Simulation summary

| formula | space group | system | theory | result | expt. |
|---|---|---|---|---|---|
| C3HfTa2 | I4/mmm, no. 139 | - | AM05 | density of electronic states g(E) within roughly 0.2 eV on either side of the Fermi level 0.281 states/eV per atom | - |
| Ba2O8TeW | I-4, no. 82 | - | LAK | calculated min. direct gap 3.941 eV | - |
| GaTe | - | sheet, on the lattice of GaSe | DFT-PBEsol | lowest zone-centre optic mode frequency (negative when imaginary) 41.60 1/cm | - |
| Li3Cu4NbO8 | C2/m | +2.4% uniaxial strain along [001] | MACE-MPA-0 (machine-learned potential) | mean atomic volume 10 Å3/atom | - |
| La2YLuO6 | Pm | - | DFT-PBE | unit cell dimension a 6.042 Å; b lattice parameter 3.857 Å; lattice constant c 6.454 Å; theoretical density 7.043 g/cm3; average nearest-neighbour interatomic distance 2.287 Å; β angle of the conventional unit cell 91.69 degrees | - |
| N2NbV | Pmma, no. 51 | +1.5% equibiaxial strain in (010), other strain components zero | DFT-PBE | density of electronic states g(E) within roughly 0.2 eV on either side of the Fermi level 0.326 states/eV per atom; strain energy per atom 9.995 meV per atom; mean in-plane normal stress in the tension-positive convention 10.89 GPa | - |
| As2In3P | I-4m2, no. 119 | -1.5% isotropic strain within the (001) plane | DFT-PBEsol | lowest zone-centre optic mode frequency (negative when imaginary) 47.51 1/cm | - |
| cubic perovskite RbZnF3 | Pm-3m | - | r²SCAN+D4 | mean atomic volume 14 Å3/atom | RbZnF3 (P63/mmc): volume 14.50 Å³/atom (diffraction) |
| CuSe4W | P-1, no. 2 | - | DFT-PBE | density of electronic states g(E) within roughly 0.4 eV on either side of the Fermi level 0.489 states/eV per atom | - |
| HfN4SnZn2 | Pc, no. 7 | external pressure of 4 GPa | DFT-PBE | longest Sn bond length in the first coordination shell 2.078 Å; relative volume change -2.725 % | - |
| Mo5Cr2 | Fmmm | +1% biaxial strain in the (001) plane | MACE-MPA-0 (machine-learned potential) | mean atomic volume 15 Å3/atom | - |
| CdPbSe2 | P4/mmm, no. 123 | external pressure of 1.5 GPa | DFT-PBEsol | mean atomic volume 26 Å3/atom | - |